Computed values

## BaSr2LaRuZnO8 in Amm2
HSE06 hybrid DFT results
volume: 14.3 Å³/atom

## Cu2 Si2 Yb1, (100) surface slab, thickness ≈ 8 Å, Ag substituted for the outermost Cu
HSE06 hybrid DFT results
density of states within about 0.2 eV of the Fermi level: 0.354 states/eV per atom

## As1 Mg1 Ni2 O6 in R3, Ag-on-Ni substitution (Ag_Ni) (site 2 of 2), 1 out of 8
HSE06 hybrid DFT results
net spin moment of the cell: 9 μB
largest spin moment on one atom: 1.690 μB

## Ag1 C2 F6 O6 S2 in P-1
r²SCAN+rVV10 results
volume: 13.2 Å³/atom
experiment: volume = 13.86 Å³/atom (293 K, diffraction)

## Mo2 S1 Se7 W2 in P3m1, neutral Se vacancy (V_Se) (site 1 of 7), 36-atom supercell, referenced to the pure elements
rev-vdW-DF2 results
defect formation energy: 2.97 eV

## Ba1 Ga1 in I4/mmm
DFT (PBEsol) results
density of states within about 0.2 eV of the Fermi level: 0.778 states/eV per atom

## F6 Na1 Ru1 in R-3
HSE06 hybrid DFT results
calculated widest gap near the Fermi level: 3.740 eV
calculated gap between filled and empty levels: 3.740 eV
largest spin moment on one atom: 2.284 μB

## Ag1 Cu2(11-20) slab in P-3m1, 5.4 Å thin film
DFT-LDA results
remark: doubtful: the k-mesh, or the interpolation on it, may be too coarse
density of states within about 0.2 eV of the Fermi level: 0.327 states/eV per atom

## Ca6 O24 Sb1 Ti11 in Cm
r2SCAN meta-GGA results
lattice constant a: 9.832 Å
lattice constant b: 9.261 Å
lattice constant c: 10.18 Å

## Al1 Ga1 In1 Te3 in Cm
SevenNet-l3i5+D3(BJ) (machine-learned potential) results
bulk modulus: 20 GPa

## Se2 Zr1 in P63/mmc, I-on-Se substitution (I_Se) (site 2 of 2), 1 out of 24
SOGGA11 results
remark: doubtful: it includes the strain energy of another functional's geometry
substitution energy: 0.08 eV

## Al2 N1 Sc6 in Fm-3m
HSE06 hybrid DFT results
energy of formation: -0.75 eV/atom

## Co1 Ru4, (0001) surface slab, approximately 11 Å thick, {111} in cubic notation
r2SCAN meta-GGA results
remark: doubtful
net moment: 0.35 μB/atom

## As1 O8 P1 Sc2 in Cmmm
DFT (PBEsol) results
calculated band gap: 0.69 eV

## Cr3Si-type Mo3Al, Co-on-Mo substitution (Co_Mo), 8.33% Co doping
HSE06 hybrid DFT results
density of states within about 0.4 eV of the Fermi level: 0.431 states/eV per atom

## NbMo2C3 in P-62c
HSE06 hybrid DFT results
longitudinal speed of sound in a polycrystal: 8.702 km/s
transverse speed of sound in a polycrystal: 5.022 km/s
elastic Debye temperature: 757.8 K

## Ca1 P2 Pd2 Sr1 in Pmm2
HSE06 hybrid DFT results
volume: 21.0 Å³/atom

## Hf2 Pt2 Sc1 in P4/mbm, neutral Hf on the Sc site (Hf_Sc), 30-atom supercell, referenced to the pure elements
vdW-DF2 results
remark: doubtful: it includes the strain energy of another functional's geometry
defect formation energy: 0.40 eV

## Ga1 Ni2 Ti1(110) slab in P4/mmm, 8.5 Å thin film
HSE06 hybrid DFT results
calculated band gap: 0.00 eV

## ilmenite-type ZnGeO3 in R-3, Au substituting for Zn, 1 in 8
HSE06 hybrid DFT results
remark: doubtful: it includes the strain energy of another functional's geometry
substitution energy: 5.56 eV

## Ba1 Sn1 Zn1(11-20) slab in P63/mmc, 4.6 Å thin film
GAM results
electron affinity: 2.67 eV

## F4 K1 Na1 O2 W1 in P4/nmm, N-on-O substitution (N_O) (site 1 of 2), 12.5% N doping
MGGAC results
net spin moment of the cell: 0.999 μB
largest spin moment on one atom: 0.513 μB

## Ag1 Pd2 V1(110) slab in P4/mmm, 9.8 Å thin film
DFT (PBEsol) results
work function: 4.64 eV

## Ga2O3 in P63/mmc, neutral F interstitial, 40-atom cell, O-rich
DFT (PBEsol) results
defect formation energy: 1.48 eV